First-principles data

* InGaN2 [P3m1], on the lattice of InAlN2: GW (G0W0 from PBE) calculated band gap 1.0 eV [observed: In0.5Ga0.5N (alloy, wurtzite, P63mc): band gap = 1.75 eV (film, 295 K, optical absorption)]
* L10 AuCu: EAM (force field) modulus of rigidity (Hill average) 33.53 GPa, polycrystalline Young's modulus (Hill) 92.23 GPa, elastic stiffness constant C11 193.2 GPa, elastic stiffness constant C12 93.80 GPa, elastic stiffness constant C13 116.1 GPa, elastic stiffness constant C33 118.5 GPa [observed: AuCu (fcc, Fm-3m): Young's modulus = 102.97 GPa (polycrystal)]